Computed values

compound & symmetry & case & functional & result & measured \\
\hline
Mg$_3$BN$_3$ & P4/mmm & initial structure: P4/mmm & PBEsol & bulk modulus K 119 GPa & - \\
Ga$_3$AlAs$_3$Sb & R3m & shear strain of +2.4% between the [0001] and [1-100] directions & LDA & theoretical E$_{gap}$ 0.00 eV & - \\
MoC & P2$_1$/m & - & PBEsol & unit-cell parameter a 3.008 Å; unit-cell parameter b 2.974 Å; length of lattice vector c 5.067 Å; ρ 8.297 g/cm^3; avg. NN distance r$_{NN}$ 2.120 Å; mean interatomic distance between molybdenum and its 5 nearest neighbouring atoms 2.125 Å & MoC (hexagonal): density 9150 kg/m³, or 9.15 g/cm³ \\
anatase TiO$_2$ & I4$_1$/amd & - & rVV10 & ρ 3.764 g/cm^3; avg. NN distance r$_{NN}$ 1.951 Å; unit-cell parameter a 3.814 Å; length of lattice vector c 9.689 Å; average nearest-neighbor distance at the 4-coordinate Ti site 1.951 Å & density 3.84 g/cm³ (anatase, specific gravity), a = 3.79, c = 9.51 Å (anatase) \\
Y$_2$Se$_2$S & P-1 & - & r²SCAN & formation enthalpy -2.28 eV atom⁻¹ & - \\
LaEuPo$_2$ & P4/mmm & - & r²SCAN & total magnetic moment per atom 1.76 Bohr magnetons per atom & - \\
L12 FePd$_3$ & - & - & EAM (force field) & V/N 14.0 Å³ per atom & - \\
B2 AuMg & Pm-3m & - & r²SCAN & V/N 17.5 Å³ per atom & volume 17.48 Å³/atom (diffraction) \\
In3BP4 & P-4m2 & - & MACE-MPA-0 (machine-learned potential) & V/N 22.5 Å³ per atom & - \\
PtLi$_2$Cu$_4$ & I4/mmm & - & vdW-DF-cx & electronic DOS in a window of about ±0.2 eV centered on the Fermi energy 0.260 states/eV per atom & - \\
RbKLaYO$_4$ & P2/m & - & SevenNet-0 (machine-learned potential) & formation enthalpy -2.70 eV atom⁻¹ & - \\
MnAu$_2$ & Immm & lattice fixed to that of MnPt$_2$ & r²SCAN & min. optical phonon freq. at Γ (imag. as negative) 96.27 cm⁻¹ & - \\